Calculated properties

[r2SCAN] ordered InAs0.75Sb0.25 (R3m), -1.5% isotropic strain within the (0001) plane: lattice parameter a = 4.333 angstrom, cell parameter along the c axis = 43.55 angstrom, mass per unit volume = 5.668 g cm⁻³, ⟨dNN⟩ = 2.657 angstrom, minimum first-shell coordination distance d_min of As = 2.632 angstrom, distance from arsenic to the furthest atom in its first coordination sphere = 2.651 angstrom
[r2SCAN+D3(BJ)] Bi3InSe6 (bismuth indium selenide) (R3m): lattice parameter a = 4.094 angstrom, cell parameter along the c axis = 57.98 angstrom, mass per unit volume = 7.194 g cm⁻³, ⟨dNN⟩ = 2.841 angstrom
[PBEsol] CaCrO4 (I41/amd), at 2.5 GPa: lattice parameter a = 7.142 angstrom, cell parameter along the c axis = 6.180 angstrom, mass per unit volume = 3.288 g cm⁻³, ⟨dNN⟩ = 1.757 angstrom, minimum first-shell coordination distance d_min of Cr = 1.641 angstrom, distance from chromium to the furthest atom in its first coordination sphere = 1.641 angstrom; vs lab value: CaCrO4 (I41/amd) at ambient pressure: density = 3.22 g/cm³ (293 K); CaCrO4 (ZrSiO4 type, I41/amd) at ambient pressure: a = 7.25, c = 6.34 Å
[r2SCAN] 3R-copper(I) gallium oxide, under 2.5 GPa: lattice parameter a = 2.948 angstrom, cell parameter along the c axis = 17.11 angstrom, mass per unit volume = 6.394 g cm⁻³, ⟨dNN⟩ = 1.877 angstrom, minimum first-shell coordination distance d_min of O = 1.844 angstrom, distance from oxygen to the furthest atom in its first coordination sphere = 1.978 angstrom; vs lab value: CuGaO2 (R-3m) at ambient pressure: density = 6.034 g/cm³ (X-ray); CuGaO2 (delafossite, R-3m) at ambient pressure: a = 2.977, c = 17.171 Å
[r2SCAN] YScInN3 (yttrium scandium indium nitride) (Imm2), -1.5% isotropic strain within the (001) plane: lattice parameter a = 3.277 angstrom, lattice parameter b = 4.657 angstrom, cell parameter along the c axis = 9.981 angstrom, mass per unit volume = 6.338 g cm⁻³, ⟨dNN⟩ = 2.288 angstrom, minimum first-shell coordination distance d_min of Y = 2.332 angstrom
[r2SCAN] CoPdGe4 (cobalt palladium germanide) (R-3m): lattice parameter a = 4.039 angstrom, cell parameter along the c axis = 20.75 angstrom, mass per unit volume = 7.746 g cm⁻³, ⟨dNN⟩ = 2.443 angstrom, minimum first-shell coordination distance d_min of Co = 2.390 angstrom, distance from cobalt to the furthest atom in its first coordination sphere = 2.461 angstrom
[HSE06] ordered Hg0.2Zn0.8Te0.8S0.2 (I-4): lattice parameter a = 9.597 angstrom, cell parameter along the c axis = 6.078 angstrom, mass per unit volume = 5.960 g cm⁻³, ⟨dNN⟩ = 2.541 angstrom
[r2SCAN] Ti2MoC2 (Cm): lattice parameter a = 5.269 angstrom, lattice parameter b = 3.042 angstrom, cell parameter along the c axis = 7.467 angstrom, mass per unit volume = 6.158 g cm⁻³, ⟨dNN⟩ = 2.111 angstrom, mean nearest-neighbour (NN) distance of molybdenum for a coordination number of 3 = 2.101 angstrom
[r2SCAN] Ti-Nb-Al compound Ti2NbAl3 (Cmmm): lattice parameter a = 3.978 angstrom, lattice parameter b = 11.94 angstrom, cell parameter along the c axis = 4.093 angstrom, mass per unit volume = 4.605 g cm⁻³, ⟨dNN⟩ = 2.807 angstrom
[r2SCAN] CoPt3 (C2/m), +2.4% biaxial strain in the (001) plane: lattice parameter a = 9.307 angstrom, lattice parameter b = 2.809 angstrom, cell parameter along the c axis = 4.641 angstrom, mass per unit volume = 18.04 g cm⁻³, ⟨dNN⟩ = 2.705 angstrom, minimum first-shell coordination distance d_min of Pt = 2.700 angstrom
[r2SCAN] Zr-Rh-Pd-Au compound ZrRhPdAu (Pmmm), uniaxial strain ε = -1.6% along [010]: lattice parameter a = 3.856 angstrom, lattice parameter b = 3.955 angstrom, cell parameter along the c axis = 4.252 angstrom, mass per unit volume = 12.74 g cm⁻³, ⟨dNN⟩ = 2.762 angstrom, minimum first-shell coordination distance d_min of Zr = 2.762 angstrom
[r2SCAN] ScVO4 (P2/c), -1.6% uniaxial strain along [010]: lattice parameter a = 4.763 angstrom, lattice parameter b = 5.165 angstrom, cell parameter along the c axis = 4.969 angstrom, mass per unit volume = 4.380 g cm⁻³, ⟨dNN⟩ = 1.826 angstrom, minimum first-shell coordination distance d_min of Sc = 2.108 angstrom; vs lab value: unstrained ScVO4 (I41/amd): density = 3600 kg/m³
[rVV10] ordered HgGaS1.5Te0.5 (P3m1), under 1 GPa: lattice parameter a = 4.080 angstrom, cell parameter along the c axis = 14.72 angstrom, mass per unit volume = 5.984 g cm⁻³, ⟨dNN⟩ = 2.557 angstrom, mean Hg-site bond distance (CN = 4) = 2.547 angstrom
[r2SCAN] SnZnCuAgTe4 (I-4): lattice parameter a = 6.235 angstrom, cell parameter along the c axis = 12.49 angstrom, mass per unit volume = 5.920 g cm⁻³, ⟨dNN⟩ = 2.636 angstrom
[r2SCAN+D3(BJ)] Y2H2SeS3 (Pm): lattice parameter a = 5.506 angstrom, lattice parameter b = 4.053 angstrom, cell parameter along the c axis = 7.859 angstrom, mass per unit volume = 3.362 g cm⁻³, ⟨dNN⟩ = 2.049 angstrom, β (conventional cell) = 90.76 °
[r2SCAN+D3(BJ)] Hf2GeS4Se2 (Cm): lattice parameter a = 6.392 angstrom, lattice parameter b = 10.82 angstrom, cell parameter along the c axis = 6.065 angstrom, mass per unit volume = 5.667 g cm⁻³, ⟨dNN⟩ = 2.407 angstrom, β (conventional cell) = 90.79 °
[r2SCAN] MgCu2HfTe4 (magnesium copper hafnium telluride) (I-42m), -2% isotropic strain within the (001) plane: lattice parameter a = 6.107 angstrom, cell parameter along the c axis = 12.63 angstrom, mass per unit volume = 5.927 g cm⁻³, ⟨dNN⟩ = 2.635 angstrom, minimum first-shell coordination distance d_min of Hf = 2.738 angstrom, distance from hafnium to the furthest atom in its first coordination sphere = 2.738 angstrom
[HSE06] GaAlSSe2 (Cc), -3% biaxial strain in the (001) plane: lattice parameter a = 6.425 angstrom, lattice parameter b = 11.34 angstrom, cell parameter along the c axis = 6.702 angstrom, mass per unit volume = 4.101 g cm⁻³, ⟨dNN⟩ = 2.276 angstrom, minimum first-shell coordination distance d_min of Al = 2.181 angstrom
[r2SCAN] quaternary Heusler MnCoNiSn (F-43m): lattice parameter a = 6.038 angstrom, mass per unit volume = 8.791 g cm⁻³, ⟨dNN⟩ = 2.614 angstrom, minimum first-shell coordination distance d_min of Mn = 2.614 angstrom, distance from manganese to the furthest atom in its first coordination sphere = 2.614 angstrom
[HSE06] monoclinic Ga2S3 (Cc): lattice parameter a = 11.34 angstrom, lattice parameter b = 6.498 angstrom, cell parameter along the c axis = 7.075 angstrom, mass per unit volume = 3.509 g cm⁻³, β (conventional cell) = 121.2 °, distance from gallium to the furthest atom in its first coordination sphere = 2.338 angstrom; vs lab value: a = 11.121, b = 6.409, c = 7.012 Å (powder, synchrotron X-ray diffraction, on the paper's own axes), density = 3.7 g/cm³
[r2SCAN] GeSiC (Imm2): lattice parameter a = 3.393 angstrom, lattice parameter b = 3.426 angstrom, cell parameter along the c axis = 14.69 angstrom, mass per unit volume = 4.385 g cm⁻³, ⟨dNN⟩ = 2.048 angstrom
[r2SCAN] Ta-Mo compound Ta4Mo (R-3m): lattice parameter a = 4.613 angstrom, cell parameter along the c axis = 14.22 angstrom, mass per unit volume = 15.58 g cm⁻³, ⟨dNN⟩ = 2.779 angstrom
[r2SCAN] ordered AlAs0.4Sb0.6 (I-4m2): lattice parameter a = 4.231 angstrom, cell parameter along the c axis = 29.88 angstrom, mass per unit volume = 4.035 g cm⁻³, ⟨dNN⟩ = 2.565 angstrom, minimum first-shell coordination distance d_min of As = 2.513 angstrom, distance from arsenic to the furthest atom in its first coordination sphere = 2.513 angstrom
[r2SCAN] InSnSb (indium tin antimonide) (P6_3mc): lattice parameter a = 4.311 angstrom, cell parameter along the c axis = 11.18 angstrom, mass per unit volume = 6.560 g cm⁻³, ⟨dNN⟩ = 3.044 angstrom